Simulation summary

Compound & Space group & Case & Functional & Remark & Result & experiment \\
\hline
ClO$_2$F (chloryl fluoride) & Cm, #8 & - & diffusion Monte Carlo on cohesion (with LDA's fixed nodes, against r²SCAN+rVV10) & - & diffusion Monte Carlo correction to the cohesive energy -0.37 eV atom⁻¹ & - \\
Cr5F14 & P4/m & - & DFT-PBE & - & formation energy -2.56 eV atom⁻¹ & - \\
CsHgLiS$_2$ & I$\bar{4}$m2, #119 & - & hybrid DFT (HSE06) & - & calculated VBM–CBM gap 2.27 eV & - \\
Sr2InReO6 & P21/c & - & DFT (r2SCAN) & - & ρ$_{calc}$ 7.20 g/cm^3; decomposition energy ΔE$_d$ (compound minus competing phases) 33 meV per atom; atomisation energy per atom 5.45 eV atom⁻¹ & - \\
tetragonal double perovskite CaO$_6$Sr$_2$W & - & - & r²SCAN+rVV10 & - & formation energy -3.10 eV atom⁻¹ & - \\
BaSbF5 & P4/nmm & - & DFT-PBE & - & magnetization M 0.00 Bohr magnetons per atom & - \\
H$_{10}$Na$_6$Pt$_3$ & Fmmm, #69 & - & DFT (r2SCAN) & - & magnetization M 0.00 Bohr magnetons per atom & - \\
AcCdInO$_4$ & Pnma, #62 & - & DFT (r2SCAN) & - & volume 14.4 Å^3/atom & - \\
AuI$_4$Tl$_5$ & P4/m, #83 & - & r²SCAN+rVV10 & - & formation energy -0.50 eV atom⁻¹ & - \\
ClMn$_2$N & R$\bar{3}$m, #166 & - & DFT-PBE & - & max. atomic moment 3.45 μB; volume magnetization μ$_{0M}$ 0.00 T; min(E$_{non}$-FM) − E$_{FM}$ -357.3 meV per magnetic atom & - \\
Fe$_3$O$_{12}$V$_2$W & Cc, #9 & - & r²SCAN+U & - & maximal altermagnetic spin-splitting energy 0.44 eV; mean altermagnetic spin-splitting energy ⟨ΔE⟩ 0.037 eV; energy of the lowest non-altermagnetic order relative to the lowest altermagnetic order 16.2 meV per magnetic atom & - \\
Ca$_2$Ir$_3$Na$_3$O$_{12}$ & P$\bar{6}$2m, #189 & - & DFT-PBE & - & magnetization M 0.07 Bohr magnetons per atom & - \\
Mg(HSO$_4$)$_2$ (magnesium hydrogen sulfate) & P2$_1$/c, #14 & - & DD-r²SCANH & - & calculated VBM–CBM gap 11.08 eV & - \\
Ge$_3$LaMn & I4mm, #107 & - & DFT (r2SCAN) & - & ρ$_{calc}$ 6.78 g/cm^3; atomisation energy per atom 4.20 eV atom⁻¹; density of states at the Fermi level 0.456 per eV per atom & - \\
VF$_4$ (vanadium tetrafluoride) & P2$_1$/c, #14 & - & r²SCAN+U+rVV10 & - & volume 12.1 Å^3/atom & volume 12.83 Å³/atom (diffraction) \\
F$_6$Kr$_2$PbSr & Fm$\bar{3}$m, #225 & - & DFT (r2SCAN) & - & ρ$_{calc}$ 5.04 g/cm^3; atomisation energy per atom 3.29 eV atom⁻¹ & - \\
CeGa$_2$Ru$_3$ & P6/mmm, #191 & - & DFT (r2SCAN) & - & calculated VBM–CBM gap 0.00 eV & - \\
Ac2MgTiO6 & R-3 & - & DFT (r2SCAN) & - & calculated VBM–CBM gap 3.68 eV & - \\
Fe3O2F5 & P-1 & transition: Curie & r²SCAN linear response, mean field & - & mean-field T$_C$ from linear-response exchange parameters 927 K & - \\
BO$_4$ScV & Pnma, #62 & - & DFT (r2SCAN) & - & volume 10.0 Å^3/atom & - \\
NaSnAs & P63mc & - & DFT-PBE & - & ρ$_{calc}$ 4.25 g/cm^3; atomisation energy per atom 2.74 eV atom⁻¹ & - \\
LiNi$_3$O$_6$ & C2/m, #12 & - & r²SCAN+U & the magnetic order is undecided & magnetization M 0.10 Bohr magnetons per atom & - \\
RbOH·2H$_2$O & P4mm, #99 & - & r²SCAN+D3 & - & formation energy -1.25 eV atom⁻¹ & RbOH(H2O)2 (phase not stated): formation enthalpy -251.73 kcal/mol (single crystal, 298 K) \\
KNiO$_4$Sn & C2, #5 & - & r²SCAN+U & - & magnetization M 0.00 Bohr magnetons per atom & - \\
BiCuOS (bismuth copper oxysulfide) & P4/nmm, #129 & - & hybrid DFT (HSE06) & - & calculated VBM–CBM gap 1.43 eV & band gap 1.1 eV (tetragonal ZrCuSiAs type, powder, 300 K, UV-Vis diffuse reflectance) \\
SeS & C2 & - & r²SCAN+rVV10 & - & gravimetric O$_2$ uptake in the first step 28.8 % & - \\
Ca3CCl2 & Immm & - & r²SCAN+rVV10 & - & magnetization M 0.00 Bohr magnetons per atom & - \\
ordered PtBr$_{0.5}$Cl$_{1.5}$ & P2$_1$, #4 & - & r²SCAN+rVV10 & - & magnetization M 0.00 Bohr magnetons per atom & - \\
Ag$_2$O$_6$TeZn$_2$ & C2/m, #12 & - & r²SCANh & - & formation energy -1.06 eV atom⁻¹ & - \\
CoFeP & F$\bar{4}$3m, #216 & transition: Curie & PBE force theorem, Monte Carlo & - & Curie temperature T$_C$ from force-theorem exchange parameters 645 K & CoFeP (Pnma): Curie temperature 425 K \\
ZnGeF$_6$ (zinc hexafluorogermanate) & R$\bar{3}$, #148 & - & DD-RSH-CAM with spin-orbit coupling & - & calculated VBM–CBM gap 11.95 eV & - \\
GaOsSc$_2$ & P4/mmm, #123 & - & DFT (r2SCAN) & - & ρ$_{calc}$ 8.27 g/cm^3; atomisation energy per atom 5.40 eV atom⁻¹; density of states at the Fermi level 0.334 per eV per atom & - \\